Calculated properties

A 2D sheet of SnGeSeTe was studied in DFT (LDA) (remark: doubtful), where its ionization energy equals 4.95 eV. In the lab, ZrVF6 (Fm-3m) shows a volume of 16.74 Å³/atom (diffraction). ZrVF₆ in I4/mmm was studied in r2SCAN+rVV10, where its volume equals 16.7 Å^3/atom. A 2D sheet of BiSbS₃ (+0.75% in-plane uniaxial strain perpendicular to the shortest lattice vector) was studied in DFT-PBEsol, where its E_strained − E_unstrained equals 0.313 meV atom⁻¹ and its uniaxial stress (tension positive) equals 0.536 N/m. RuPd2NiGe2 in P-4m2 was studied in PW91, where its near-Fermi-level density of states (DOS, window half-width ≈ 0.2 eV) equals 0.755 states/eV per atom. SnGeSi₄O₁₂ in C2 (-2.4% (001) biaxial strain, out-of-plane dimension fixed) was studied in rigid-ion Morse (force field), where its E_strained − E_unstrained equals 3.766 meV atom⁻¹ and its half-trace of the in-plane stress tensor (compression negative) equals -1.832 GPa. Within TPSS, Pb₂ZrSnO₆ in P4/mmm (P = 4 GPa) (remark: doubtful) is found to have a harmonic average of the effective mass of holes over crystal directions of 1.587 mₑ. Within DFT-PBEsol, rutile-type tungsten dioxide (biaxially strained by -1% in the (110) plane) (remark: doubtful) is found to have an E_strained − E_unstrained of 5.611 meV atom⁻¹. Within DFT-PBE, TiSnS₄ in P-4m2 is found to have a formation energy per atom of -0.56 eV per atom. Within DFT-PBE, Co₄Hf₄Ge₇ in I4/mmm (remark: doubtful: the average over energy may be far from the value at the Fermi level itself, and can even change the other way) is found to have a near-Fermi-level density of states (DOS, window half-width ≈ 0.4 eV) of 0.559 states/eV per atom. Within rigid-ion Morse (force field), SnGe₂SiO₈ in Pm (ε_[010] = -3%, uniaxial) is found to have a volume of 9.6 Å^3/atom. Within PBE+D3(BJ), titanium(IV) sulfide in P-3m1 (with the lattice vectors of TiSe₂) (remark: without LO-TO splitting) is found to have a highest optical phonon frequency at Γ of 338 1/cm. Within DFT-PBEsol, In₂BAl₂As₅ in R3m is found to have a crystal density of 4.821 g/cm3, a mean nearest-neighbor separation of 2.381 Å, a lattice parameter a of 4.007 Å, a unit cell dimension c of 49.72 Å and an average of the 4 shortest interatomic distances from the B site of 2.304 Å. lutetium tantalate in R-3m was studied in DFT-PBE, where its effective mass of electrons equals 0.79 mₑ. MoW2 in P-3m1 (on the lattice of TiW2) was studied in DFT-PBEsol, where its mean nearest-neighbor separation equals 2.719 Å and its average of the 8 shortest interatomic distances from the Mo site equals 2.725 Å. Within DFT-PBE, Ge3Sn in P63mc (remark: without LO-TO splitting) is found to have a highest optical phonon frequency at Γ of 252 1/cm. Ni₅CuAl₆ in Cmmm (under +1.2% shear between [001] and [100]) was studied in DFT-PBEsol, where its near-Fermi-level density of states (DOS, window half-width ≈ 0.4 eV) equals 0.345 states/eV per atom, its E_strained − E_unstrained equals 0.671 meV atom⁻¹ and its σ_shear equals 1.485 GPa.